{"compound": "UCu2P2O10", "space_group": "C2/m, #12", "system": "neutral O vacancy defect (VO) (site 1 of 4), simulation box of 30 atoms", "method": "r²SCAN", "calculated largest gap near E_F [eV]": 0.766, "calculated HOMO-LUMO gap [eV]": 0.000}
{"compound": "CsKIn2I4", "space_group": "P2/m", "system": "neutral K-on-In antisite (site 2 of 2), 32-atom cell", "method": "r²SCAN", "calculated largest gap near E_F [eV]": 2.694, "calculated HOMO-LUMO gap [eV]": 2.694}
{"compound": "ordered Sc0.5In0.5N", "space_group": "P3m1, #156", "system": "substitutional Al on the Sc site (AlSc) (site 2 of 2), 1 of 8 replaced", "method": "N12-SX", "calculated largest gap near E_F [eV]": 2.261, "calculated HOMO-LUMO gap [eV]": 2.261}
{"compound": "calcium selenate (CaSeO4)", "space_group": "Cmce, #64", "system": "substitutional vanadium on the Se site, 1 of 4 replaced", "method": "DD-r²SCANH", "remark": "doubtful", "calculated largest gap near E_F [eV]": 4.721}
{"compound": "Cd3Hg2ZnS6", "space_group": "P3m1, #156", "system": "neutral Cd vacancy defect (VCd) (site 2 of 3), simulation box of 48 atoms", "method": "r²SCAN", "calculated largest gap near E_F [eV]": 0.880, "calculated HOMO-LUMO gap [eV]": 0.000}
{"compound": "Ge2As2Te5", "space_group": "P-3m1, #164", "system": "substitutional Sn on the Ge site (SnGe), with 12.5% tin", "method": "LDA", "calculated largest gap near E_F [eV]": 0.270, "calculated HOMO-LUMO gap [eV]": 0.270}
{"compound": "BaWN3", "space_group": "C2/m, #12", "system": "substitutional P on the N site (PN) (next to 1 N), 1 of 18 replaced", "method": "evGW0@r²SCAN", "calculated largest gap near E_F [eV]": 2.016, "calculated HOMO-LUMO gap [eV]": 2.016}
{"compound": "Cu2HgSnTe4", "space_group": "I-42m", "system": "Cd substituting for Sn, 1 in 4", "method": "HSE06", "calculated largest gap near E_F [eV]": 0.238, "calculated HOMO-LUMO gap [eV]": 0.000}
{"compound": "K2AuAgO4", "space_group": "Pm, #6", "method": "HSE06", "calculated largest gap near E_F [eV]": 2.376, "calculated HOMO-LUMO gap [eV]": 2.376}
{"compound": "SnSSe", "space_group": "P63mc, #186", "method": "MGGAC", "calculated largest gap near E_F [eV]": 1.644, "calculated HOMO-LUMO gap [eV]": 1.644, "experiment": "SnSSe (alloy, P-3m1): band gap 1.59 eV (nanostructure, diffuse reflectance)"}
{"compound": "ordered Mg0.4Zn0.6Se0.4Te0.6", "space_group": "Cm, #8", "system": "substitutional In on the Zn site (InZn) (site 1 of 3), 1 of 9 replaced", "method": "HSE06", "calculated largest gap near E_F [eV]": 1.408, "calculated HOMO-LUMO gap [eV]": 0.000}
{"compound": "Cd3HgS3Se", "space_group": "Cm", "method": "EV93", "calculated largest gap near E_F [eV]": 1.104, "calculated HOMO-LUMO gap [eV]": 1.104}
{"compound": "Y2ScAlO6", "space_group": "C2/m, #12", "system": "substitutional Cl on the O site (ClO) (3-fold site), 1 of 36 replaced", "method": "PBEsol0", "calculated largest gap near E_F [eV]": 4.598, "calculated HOMO-LUMO gap [eV]": 1.949, "total spin moment m_s of the cell [μB]": 1, "maximum site-projected spin moment [μB]": 0.099}
{"compound": "YSc4AlN6", "space_group": "Pmm2", "system": "neutral N vacancy (site 2 of 6), 48-atom cell", "method": "r²SCAN", "calculated largest gap near E_F [eV]": 0.765, "calculated HOMO-LUMO gap [eV]": 0.000}
{"compound": "Cd8SeTe7", "space_group": "P3m1", "system": "P substituting for Se, 1 in 4", "method": "HSE06", "calculated largest gap near E_F [eV]": 1.424, "calculated HOMO-LUMO gap [eV]": 0.000}
{"compound": "MgZn5Se2Te4", "space_group": "P3m1", "method": "HSE06", "calculated largest gap near E_F [eV]": 1.700, "calculated HOMO-LUMO gap [eV]": 1.700}
{"compound": "ordered CdSe0.25Te0.75", "space_group": "Amm2, #38", "system": "substitutional Ga on the Cd site (GaCd) (next to 4 Te), with 6.25% gallium", "method": "PBEsol", "calculated largest gap near E_F [eV]": 0.384, "calculated HOMO-LUMO gap [eV]": 0.000}
{"compound": "CdBiS2Cl", "space_group": "C2/m, #12", "system": "substitutional Te on the Cl site (TeCl), 1 of 6 replaced", "method": "HSE06", "calculated largest gap near E_F [eV]": 0.949, "calculated HOMO-LUMO gap [eV]": 0.949, "total spin moment m_s of the cell [μB]": 1, "maximum site-projected spin moment [μB]": 0.576}
{"compound": "CsCu3S2", "space_group": "P-3m1, #164", "system": "neutral Cs vacancy defect (VCs), simulation box of 36 atoms", "method": "HSE06", "calculated largest gap near E_F [eV]": 2.767, "calculated HOMO-LUMO gap [eV]": 0.000}
{"compound": "ZnGa4As4S", "space_group": "R3m, #160", "system": "substitutional Ge on the As site (GeAs) (site 3 of 4), 1 of 16 replaced", "method": "LDA", "calculated largest gap near E_F [eV]": 0.396, "calculated HOMO-LUMO gap [eV]": 0.000}
{"compound": "Ga5AlAs2Sb4", "space_group": "Cm, #8", "system": "neutral H interstitial defect (H_i), simulation box of 36 atoms", "method": "HSE06", "calculated largest gap near E_F [eV]": 0.427, "calculated HOMO-LUMO gap [eV]": 0.000}
{"compound": "ordered Ga0.75Al0.25P0.25As0.75", "space_group": "P3m1, #156", "method": "HSE12", "calculated largest gap near E_F [eV]": 1.998, "calculated HOMO-LUMO gap [eV]": 1.998}
{"compound": "Cd6S5Se", "space_group": "Pmmm, #47", "system": "neutral Cd vacancy defect (VCd) (site 3 of 4), simulation box of 24 atoms", "method": "HSE06", "calculated largest gap near E_F [eV]": 0.926, "calculated HOMO-LUMO gap [eV]": 0.000}
{"compound": "CaWO4", "space_group": "I41/a", "system": "Pb substituting for Ca, 25% Pb", "method": "HSE06", "calculated largest gap near E_F [eV]": 5.049, "calculated HOMO-LUMO gap [eV]": 5.049}